Computed values

Formula; Symmetry; Method; Volume per atom [Å3/atom]; measured
Co₆Fe; I4/mmm, tetragonal; r²SCAN; 11; -
Pd4Cu5; I4/mmm; r²SCAN; 13; -
half-Heusler NiSbSc; -; r²SCAN; 19; -
Cu2GaSe2S; Cc; HSE; 20; -
YAG (YAG); Ia3̄d, cubic; GGA-PBEsol; 11; volume = 10.80 Å³/atom (293 K, diffraction)
K₄MoNa₄O₂₄W₇; P4mm, tetragonal; r2SCAN+rVV10; 12; -
Ag₂HgSe₄Si; I4̄, tetragonal; r2SCAN+rVV10; 25; -
BaCuSi; P6₃/mmc, hexagonal; r²SCAN; 25; -